First-principles data

wurtzite AlN with B on 4.17% of the cation sites and Y on 4.17% of the cation sites, stress-free, one quasi-random Al44B2Y2N48 cell by HSE06 hybrid DFT (remark: not checked against measurements) => a 3.112 Å, c-axis lattice parameter 4.969 Å
Be-Si co-doped wurtzite GaN with 12.5% Be and 12.5% Si on the cation sites, no applied stress, one SQS realization with cell contents Ga36Be6Si6N48 by r2SCAN meta-GGA (remark: not checked against measurements) => a 3.111 Å, c-axis lattice parameter 5.068 Å
rutile TiO2 with 1 Y for Ti and 1 Ta for Ti in 16 formula units, lowest arrangement found, stress-free, space group Cm, the ideal rutile cell's axes a ≤ b by DFT-LDA (remark: not checked against measurements; the rutile cell can't hold a distortion that may lower it) => lattice constant a 4.587 Å, b 4.587 Å, c-axis lattice constant 2.963 Å, V_cell/Z 31.17 Å³, largest absolute difference between a cell angle and 90° 0.4 deg
perovskite-structured BaZrO3, (110) film at +2% biaxial strain, space group Ibam, pseudocubic axes a ≤ b by r2SCAN+rVV10 (remark: not checked against measurements) => lattice constant a 4.208 Å, b 4.208 Å, c-axis lattice constant 4.278 Å, V_cell/Z 75.71 Å³, ⟨B–X–B⟩ angle (B = octahedral cation, X = bridging anion) 176.3 deg, largest absolute difference between a cell angle and 90° 1.9 deg
wurtzite AlN in which Be replaces 18.8% of the cations and 6.25% of the N sites are left vacant for charge compensation, no applied stress, one SQS realization with cell contents Al39Be9N45 by r2SCAN meta-GGA (remark: not checked against measurements) => a 3.090 Å, c-axis lattice parameter 4.914 Å
scandium-doped HfO2 in the polar Pca2_1 phase, Sc on 12.5% of cation sites with compensating V_O on 3.12% of O sites, (111) film, +2% biaxial strain, one Hf28Sc4O62 SQS by r2SCAN+rVV10 (remark: not checked against measurements) => a 5.244 Å, lattice parameter b 5.061 Å, c-axis lattice parameter 5.095 Å
wurtzite AlN with Ca on 25% of the cation sites and Zr on 25% of the cation sites, stress-free, one quasi-random Al24Ca12Zr12N48 cell by HSE06 hybrid DFT (remark: not checked against measurements) => a 3.430 Å, c-axis lattice parameter 5.147 Å
layered hexagonal AlN co-doped with 12.5 cat% Zn and 12.5 cat% Ti, held flat, no applied stress, one SQS realization with cell contents Al36Zn6Ti6N48 by r2SCAN+rVV10 (remark: not checked against measurements) => a 3.329 Å, c-axis lattice parameter 4.218 Å
Ca-Hf co-doped wurtzite Al0.67Sc0.33N with 8.33% Ca and 8.33% Hf on the cation sites, no applied stress, one SQS realization with cell contents Al24Sc16Hf4Ca4N48 by DFT-LDA (remark: not checked against measurements) => a 3.402 Å, c-axis lattice parameter 4.727 Å
Lu-doped rocksalt Ga0.75Sc0.25N with 2.08% of the cation sites substituted, no applied stress, one SQS realization with cell contents Ga35Sc12LuN48 by DFT (PBEsol) (remark: not checked against measurements) => a 4.305 Å
rock salt GaN with Mg on 6.25% of the cation sites and compensating vacancies on 2.08% of the N sites, stress-free, one quasi-random Ga45Mg3N47 cell by DFT (PBEsol) (remark: not checked against measurements) => a 4.233 Å
TiO2 (anatase, 16 f.u.) with Sr on 1 of the Ti sites and 2 H in interstitial positions, lowest-energy configuration found, zero stress, space group C2, axes of the ideal anatase cell with a ≤ b by DFT-LDA (remark: not checked against measurements) => lattice constant a 3.726 Å, b 3.726 Å, c-axis lattice constant 10.007 Å, V_cell/Z 34.73 Å³, largest absolute difference between a cell angle and 90° 0.3 deg
tetragonal CdHf2 (I4/mmm, No. 139) by RPBE => lattice constant a 3.121 Å, c-axis lattice parameter 13.997 Å; vs observed: a = 3.27, c = 11.88 Å (MoSi2 type)
magnesium-doped HfO2 in the polar Pca2_1 phase, Mg on 3.12% of cation sites with compensating V_O on 1.56% of O sites, no applied stress, one SQS realization with cell contents Hf31MgO63 by DFT-LDA (remark: not checked against measurements) => a 5.174 Å, lattice parameter b 4.975 Å, c-axis lattice parameter 5.009 Å
NaCl-type tin antimonide by RPBE (remark: without dispersion, so weakly bound layers or chains may lie too far apart) => lattice constant a 6.247 Å; vs observed: a = 6.13 Å (diffraction)
planar-constrained hexagonal h-AlN doped with Ge on 6.25% of cation sites and charge-balanced by 2.08% cation vacancies, no applied stress, one SQS realization with cell contents Al44Ge3N48 by DFT-LDA (remark: not checked against measurements) => a 3.277 Å, c-axis lattice parameter 4.129 Å
wurtzite AlN with Sc on 25% of the cation sites, (0001) film at +2% biaxial strain, one quasi-random Al36Sc12N48 cell by r2SCAN meta-GGA (remark: not checked against measurements) => a 3.288 Å, c-axis lattice parameter 4.902 Å
layered hexagonal ZnO alloyed with Mg (33.3% of the cation sublattice), flat layers imposed, epitaxially strained to the (0001) plane of the wurtzite phase at -1% biaxial strain, single Zn32Mg16O48 SQS by DFT-LDA (remark: not checked against measurements) => a 3.173 Å, c-axis lattice parameter 4.653 Å
wurtzite ZnO alloyed with Be at 8.33% of the cation sites, (0001) film, +2% biaxial strain, one Zn44Be4O48 SQS by DFT-LDA (remark: not checked against measurements) => a 3.204 Å, c-axis lattice parameter 4.979 Å
Mg-doped rocksalt Al0.75Sc0.25N with 18.8% cation substitution and charge-compensating vacancies on 6.25% of the nitrogen sites, no applied stress, one SQS realization with cell contents Al27Sc12Mg9N45 by r2SCAN meta-GGA (remark: not checked against measurements) => a 4.242 Å
wurtzite GaN alloyed with B at 16.7% of the cation sites, (0001) film, +3% biaxial strain, one Ga40B8N48 SQS by DFT (PBEsol) (remark: not checked against measurements) => a 3.166 Å, c-axis lattice parameter 4.956 Å
Lu-doped rutile TiO2 with 2 Lu replacing Ti and 1 O vacancy per 8 formula units, Imm2 symmetry, lowest in energy of the configurations tested, relaxed at zero stress, axes as in ideal rutile (a ≤ b) by r2SCAN+rVV10 (remark: not checked against measurements) => lattice constant a 4.694 Å, b 4.694 Å, c-axis lattice constant 3.106 Å, V_cell/Z 34.10 Å³, largest absolute difference between a cell angle and 90° 4.8 deg
rock-salt yttrium monosulfide (Fm-3m, No. 225) by r2SCAN meta-GGA => lattice constant a 5.5261 Å; vs observed: a = 5.49 Å
lutetium-doped zinc blende GaN, 41.7 at.% on the cation sublattice, no applied stress, one SQS realization with cell contents Ga28Lu20N48 by DFT-LDA (remark: not checked against measurements) => a 4.695 Å
polar orthorhombic (Pca21) ZrO2 with Ba on 3.12% of the cation sites and Nb on 6.25% of the cation sites, stress-free, one quasi-random Zr29Nb2BaO64 cell by DFT (PBEsol) (remark: not checked against measurements) => a 5.273 Å, lattice parameter b 5.067 Å, c-axis lattice parameter 5.089 Å
Ca/Ta co-doped rocksalt AlN with 8.33% Ca and 4.17% Ta on the cation sites, no applied stress, one SQS realization with cell contents Al42Ca4Ta2N48 by DFT-LDA (remark: not checked against measurements) => a 4.110 Å
rutile TiO2 with 2 Ti replaced by Y and 2 interstitial hydrogen in a supercell of 8 formula units, lowest arrangement found, stress-free, space group Ima2, the ideal rutile cell's axes a ≤ b by r2SCAN+rVV10 (remark: not checked against measurements) => lattice constant a 4.754 Å, b 4.754 Å, c-axis lattice constant 3.128 Å, V_cell/Z 35.22 Å³, largest absolute difference between a cell angle and 90° 4.8 deg
layered hexagonal AlN alloyed with Cr (4.17% of the cation sublattice), flat layers imposed, no applied stress, one SQS realization with cell contents Al46Cr2N48 by r2SCAN+rVV10 (remark: not checked against measurements) => a 3.299 Å, c-axis lattice parameter 4.128 Å
Si-doped rutile TiO2 (1 Si replacing Ti in 8 formula units), -2% biaxially strained (001) layer, C2/m symmetry, axes in the ideal rutile setting, a ≤ b by r2SCAN+rVV10 (remark: not checked against measurements) => lattice constant a 4.448 Å, b 4.448 Å, c-axis lattice constant 2.961 Å, V_cell/Z 29.29 Å³, largest absolute difference between a cell angle and 90° 0.2 deg
Ruddlesden-Popper Sr2TiO4, (001) film at -0.5% biaxial strain, space group I4/mmm, the ideal Ruddlesden-Popper cell's axes a ≤ b by r2SCAN+rVV10 (remark: not checked against measurements) => lattice constant a 3.857 Å, b 3.857 Å, c-axis lattice constant 12.597 Å, V_cell/Z 93.68 Å³, ⟨B–X–B⟩ angle (B = octahedral cation, X = bridging anion) 180.0 deg
HfO2:Ti (Pca2₁, Ti on 25% of cation sites), no applied stress, one SQS realization with cell contents Hf24Ti8O64 by r2SCAN+rVV10 (remark: not checked against measurements) => a 5.194 Å, lattice parameter b 4.939 Å, c-axis lattice parameter 4.986 Å
Zn/Si co-doped rocksalt GaN with 4.17% Zn and 4.17% Si on the cation sites, no applied stress, one SQS realization with cell contents Ga44Zn2Si2N48 by DFT-LDA (remark: not checked against measurements) => a 4.176 Å